- ordered Ge0.5Sn0.5Se0.75Te0.25 (P4mm): HSE06 (remark: doubtful: it includes the strain energy of another functional's geometry) energy of formation -0.23 eV per atom
- CuInBr4 (C2/m): rev-vdW-DF2 volume 27.0 Å³ per atom
- ZrSe3 (Cmcm), under 1 GPa pressure: LDA density of states within about 0.2 eV of the Fermi level 0.269 states/eV per atom
- Hf2Pd3Si4 (P-3m1), in the unit cell of Hf2Ni3Si4: vdW-DF-C09 density of states within about 0.2 eV of the Fermi level 0.334 states/eV per atom
- ordered Hg0.75Zn0.25S (Amm2): PBEsol volume 23.8 Å³ per atom
- Al4W5 (I4/mmm): MACE-MPA-0 (machine-learned potential) lowest optical phonon at the zone centre (negative if imaginary) 40.61 cm⁻¹
- Ti2HfMoC4 (C2/m), in the unit cell of Ti2VMoC4: PET-OMat-S (machine-learned potential) shear modulus (Hill average) 213.1 GPa, Young's modulus (Hill average) 539.0 GPa, Poisson's ratio (Hill average) 0.265, longitudinal speed of sound in a polycrystal 8.714 km/s, transverse speed of sound in a polycrystal 4.929 km/s, elastic Debye temperature 760.2 K
- ZnAl2SiN4 (I-42m): PET-MAD-S 1.6 (machine-learned potential) elastic constant C44 187.7 GPa, Poisson's ratio (Hill average) 0.232, longitudinal speed of sound in a polycrystal 9.494 km/s, transverse speed of sound in a polycrystal 5.610 km/s, elastic Debye temperature 849.6 K
- V8Ni (I4/mmm): PBEsol density of states within about 0.2 eV of the Fermi level 1.010 states/eV per atom, shear modulus (Hill average) 62.15 GPa, Young's modulus (Hill average) 169.3 GPa, elastic constant C11 312.7 GPa, elastic constant C12 156.7 GPa, elastic constant C13 148.2 GPa
- InAl7As7P (Cm), +1.5% biaxial strain in the (100) plane: SevenNet-0 (machine-learned potential) volume 24.3 Å³ per atom
- ordered Ba2Ir2GaSi0.5Ge0.5 (I4mm), in the unit cell of Ca4Ir4Ga2SiGe: r2SCAN mean distance to the nearest neighbour 2.663 Å, mean distance from the Ba site to its first shell of neighbours 3.227 Å
- Mn2B (I4/mcm), -1.5% biaxial strain parallel to (001): vdW-DF2 volume 9.0 Å³ per atom [measured: unstrained Mn2B (I4/mcm): volume = 9.29 Å³/atom (diffraction)]